Calculated properties

ordered Mg$_{0.25}$Zn$_{0.75}$O (space group P3m1, trigonal), (0001) biaxial strain, ε = -3% | r2SCAN meta-GGA | conduction-band effective mass 0.25 m_0
ordered V$_{5}$Sn$_{1.5}$Si$_{1.5}$ (space group P$\bar{6}$2m, hexagonal) | DFT (PBEsol) | average volume per atom 14.7 Å3/atom
Cu2O (space group Pn-3m) | AM05 | average volume per atom 12.7 Å3/atom [experimental value: volume = 12.96 Å³/atom (diffraction)]
Bi$_{3}$AlO$_{6}$ (space group R3, rhombohedral) | DFT (PBE) | ρ 8.514 g/cc | average distance from each atom to its closest neighbor 2.075 Å | unit-cell parameter a 5.826 Å | cell length c 14.93 Å | average Bi-site bond length (6 nearest neighbors) 2.420 Å
TiWSi$_{4}$ (space group Amm2, orthorhombic) | DFT (PBE) | ρ 6.720 g/cc | average distance from each atom to its closest neighbor 2.568 Å | unit-cell parameter a 3.889 Å | cell parameter along the b axis 3.382 Å | cell length c 12.93 Å | average W-site bond length (10 nearest neighbors) 2.639 Å
Ge$_{2}$SnN$_{4}$ (space group Cc, monoclinic) | HSE06+D3(BJ)-ATM | calculated direct band gap 2.286 eV
MnPS$_{3}$, two-dimensional crystal | r2SCAN meta-GGA (remark: not the ground state) | electron affinity (EA) 4.86 eV
WMoSe$_{2}$Te$_{2}$ (space group P$\bar{6}$m2, hexagonal), (0001) biaxial strain, ε = +0.5% | r²SCAN+D3(BJ) | perpendicular strain ε$_{⊥}$ along the (0001) normal -0.226 %
SrAu$_{5}$ (space group P6/mmm, hexagonal) | SCAN (remark: doubtful) | N(E) within ~0.2 eV of E$_{F}$ 0.380 states/eV per atom
Li2H6SeSO10 (space group P1) | DFT (PBEsol) | lowest ω$_{opt}$(Γ) (< 0 if imaginary) 55.80 cm⁻¹ | ⟨ε$_{∞}$⟩ 2.501 | long-wavelength index of refraction (isotropic average) 1.581
rhombohedral BaTiO$_{3}$, (0001) biaxial strain, ε = -1.5% | PBE0 | calculated energy gap 4.34 eV [experimental value: unstrained BaTiO3 (tetragonal, P4mm): band gap = 3.2 eV]
YP (space group Fm$\bar{3}$m, cubic) | DFT (PBEsol) | average volume per atom 22.0 Å3/atom [experimental value: volume = 22.57 Å³/atom (diffraction)]
SnPb$_{3}$Se$_{2}$Te$_{2}$ (space group C2/m, monoclinic) | PET-OMAD-S (machine-learned potential) | E$_{form}$ -0.42 eV/atom
ZrGeSiO$_{6}$ (space group P2, monoclinic) | DFT (PBE) | ρ 2.856 g/cc | average distance from each atom to its closest neighbor 1.708 Å | unit-cell parameter a 5.358 Å | cell parameter along the b axis 6.167 Å | cell length c 5.690 Å | angle between the a and c axes of the conventional cell 117.1 deg
ZrMoC$_{2}$ (space group P4/mmm, tetragonal) | DFT-LDA (remark: doubtful: it includes the strain energy of another functional's geometry) | E$_{form}$ -0.42 eV/atom
NbP (space group I4$_{1}$md, tetragonal), -2% strain applied along the [110] axis | DFT (PBE) | calculated energy gap 0.00 eV [experimental value: unstrained NbP (non-centrosymmetric tetragonal, I41md): band gap = 0 eV (metallic, no gap)]
rock-salt AlSb | DFT (PBE) | ρ 5.158 g/cc | average distance from each atom to its closest neighbor 2.882 Å | unit-cell parameter a 5.764 Å | min. NN distance for Al 2.882 Å [experimental value: AlSb (F-43m): density = 4.26 g/cm³ (300 K)]
MnFe2Ni9 (space group P-3m1), -1.5% biaxial strain in the (0001) plane | DFT (PBEsol) | unit-cell parameter a 4.868 Å | cell length c 6.109 Å | ρ 9.205 g/cc | average distance from each atom to its closest neighbor 2.429 Å | d$_{min}$(Fe–first shell) 2.434 Å | first-shell Fe bond distance (max.) 2.470 Å
CdMnTe$_{2}$ (space group P$\bar{3}$m1, trigonal), -1% strain applied along the [0001] axis | MACE-MPA-0 (machine-learned potential) | strain energy E$_{s}$ 0.342 meV atom⁻¹ | uniaxial normal stress (compression negative) -0.409 GPa
CdZn5S6 (space group P3m1) | r2SCAN meta-GGA | C33 145.6 GPa | C44 24.88 GPa
NaAs (space group P212121), at 2 GPa | DFT (PBEsol) | hole conductivity effective mass (directional harmonic mean) 0.581 m_0
AuSb2 (space group Fm-3m) | DFT (PBEsol) | average volume per atom 25.9 Å3/atom [experimental value: volume = 24.57 Å³/atom (diffraction)]
PtHgO2 (space group P21/c) | DFT (PBEsol) | conduction-band effective mass 1.36 m_0
Ti$_{6}$AgAu (space group P4/mmm, tetragonal), P4/mmm site ordering, fraction of unlike pairs = 33% | EAM (force field) | energy relative to the Fm$\bar{3}$m ordering 1.187 meV atom⁻¹
hexagonal graphite (C), (0001) biaxial strain, ε = -1.6% | rev-vdW-DF2 | average volume per atom 8.4 Å3/atom [experimental value: unstrained C (P63/mmc): volume = 8.82 Å³/atom (diffraction)]
SiGe5N8 (space group Pm) | HSE06@PBE | calculated direct band gap 4.015 eV
Rh$_{4}$CoPb$_{2}$P (space group Pbam, orthorhombic) | DFT (PBE) | magnetic moment per atom 0.00 μB per atom
Tl3I2Br (space group P-6m2) | MACE-MPA-0 (machine-learned potential) | average volume per atom 43.4 Å3/atom
C15 ZrZn$_{2}$ (space group Fd$\bar{3}$m, cubic) | DFT (PBE) | average volume per atom 16.5 Å3/atom [experimental value: volume = 16.86 Å³/atom (diffraction)]
CaF2-type NiSi$_{2}$, [110] axis strained by -3%, remaining dimensions unchanged | DFT (PBEsol) | calculated energy gap 0.00 eV
InBSb$_{2}$ (space group P$\bar{4}$m2, tetragonal), (001) biaxial strain, ε = +1% | r2SCAN meta-GGA | average volume per atom 26.3 Å3/atom
CuSnO$_{2}$, two-dimensional crystal, in-plane strain: +0.8%, biaxial | PET-OMAD-S (machine-learned potential) | lowest ω$_{opt}$(Γ) (< 0 if imaginary) 153.6 cm⁻¹